Calculated properties

crystal  symmetry  case  functional  remark  maximum zone-center phonon frequency (no LO-TO splitting) [cm^-1]  measured
monoclinic Na$_{2}$CoGaO$_{4}$  C2/m, #12  [010] axis strained by +2.4%, remaining dimensions unchanged  PET-OMat-S+D3(BJ) (machine-learned potential)  without LO-TO splitting  549  -
carbon  -  nanosheet  GGA-PBEsol  without LO-TO splitting  1589  -
rhombohedral Ba$_{2}$SbTaS$_{6}$  R$\bar{3}$, #148  -  PET-OMat-S (machine-learned potential)  without LO-TO splitting  384  -
monoclinic Pb$_{2}$SnTiO$_{6}$  Pm, #6  -  MACE-MPA-0 (machine-learned potential)  without LO-TO splitting  678  -
rhombohedral PbHgSeTe  R3m, #160  -  PET-OMat-S (machine-learned potential)  without LO-TO splitting  134  -
Si2N2O  Cmc21  -1% uniaxial strain along [100]  PET-MAD-S 1.6+D3(BJ) (machine-learned potential)  without LO-TO splitting  1075  -
half-Heusler lithium zinc phosphide  -  uniaxially strained by +0.5% along [001]  GGA-PBEsol  without LO-TO splitting  379  unstrained LiZnP (F-43m): highest zone-centre phonon 363 cm⁻¹ (Raman scattering)
Li4Cl3Br  Cmmm  -2% uniaxial strain along [100]  PET-OMAD-S (machine-learned potential)  without LO-TO splitting  415  -
trigonal MgHgSe$_{2}$  P3m1, #156  uniaxially strained by -0.75% along [1$\bar{1}$00]  SevenNet-l3i5 (machine-learned potential)  without LO-TO splitting  252  -
rhombohedral GaAlO$_{3}$  R$\bar{3}$c, #167  -  r²SCAN  without LO-TO splitting  732  -
tetragonal Cs$_{2}$Pb$_{2}$Cl$_{3}$Br$_{3}$  P$\bar{4}$m2, #115  -  MACE-MPA-0 (machine-learned potential)  without LO-TO splitting  227  -
WTe2  -  sheet, +1% biaxial strain in its plane  GGA-PBEsol  without LO-TO splitting  247  -